DFT results

Sc2SrO4 (P2_1/m) by DFT (r2SCAN) => volume 14 Å³/atom
YAu3P2 (P-3m1) by r2SCAN+rVV10 => volume 20 Å³/atom
Co3Ta (R-3m) by DFT (r2SCAN) => volume 12 Å³/atom [experimental value: volume 12.21 Å³/atom (diffraction)]
ordered W0.5Mo1.5N3 (P6_322) by DFT (r2SCAN) => volume 11 Å³/atom
ZrFe2Ag2O5 (P-1) by r2SCAN+U => volume 12 Å³/atom
Sc2Ag3Sb3 (Imm2) by r2SCAN+rVV10 => volume 23 Å³/atom
Ru3MnTc3B3 (P6_3mc) by DFT (PBEsol) => volume 11 Å³/atom
YRhSb (P63mc) by DFT (r2SCAN) => volume 22 Å³/atom
CoWO3(BO3) (P1) by r2SCAN+U => volume 10 Å³/atom
Rh3BiS6 (P2_1/c) by r2SCAN+rVV10 => volume 18 Å³/atom
YB4 (P4/mbm) by revTPSS => volume 10 Å³/atom [experimental value: volume 10.16 Å³/atom (diffraction)]
TaRu16Si15 (Pmmm) by DFT (r2SCAN) => volume 13 Å³/atom
ZrTi2Ni3As (P1), no spin by DFT (r2SCAN) => volume 14 Å³/atom
La2PdAg2Bi4 (Amm2) by r2SCAN+rVV10 => volume 26 Å³/atom
BaAlO2(O2) (P-1) by DFT (r2SCAN) => volume 16 Å³/atom
MoFeO3 (R-3) by r2SCAN+U => volume 11 Å³/atom
FeGaGe2 (P42/mnm) by DFT (r2SCAN) => volume 17 Å³/atom
CrTaTi (Cmcm) by DFT (r2SCAN) => volume 16 Å³/atom
Ta2Zn4N (P3) by DFT (r2SCAN) => volume 14 Å³/atom
WIn4O5 (P2_1/c) by DFT (r2SCAN) => volume 17 Å³/atom
AuBO2 (Pnma) by DFT (r2SCAN) => volume 18 Å³/atom
Rb4Pd2O9As2 (P4_2/m) by vdW-DF-cx => volume 18 Å³/atom
Mg5P2Te2 (R-3m) by r2SCAN+rVV10 => volume 22 Å³/atom
MoSi2O7 (Pnc2) by r2SCAN+rVV10 => volume 14 Å³/atom
GaFe3O6 (R32) by r2SCAN+U => volume 10 Å³/atom
AgAlO2 (Pna21) by DFT (r2SCAN) => volume 13 Å³/atom [experimental value: volume 12.73 Å³/atom (diffraction)]
Al2NiO5 (P-1) by r2SCAN+U => volume 9 Å³/atom
Mo9Si (P-1) by DFT (r2SCAN) => volume 15 Å³/atom
ScAlZrSe5 (Pnma) by r2SCAN+rVV10 => volume 26 Å³/atom
Ni2Pd5Cu4Au (Pmma) by DFT (r2SCAN) => volume 13 Å³/atom
CrIn2Te6 (P-1) by r2SCAN+rVV10 => volume 32 Å³/atom
IrSbP (P2_12_12) by DFT (r2SCAN) => volume 19 Å³/atom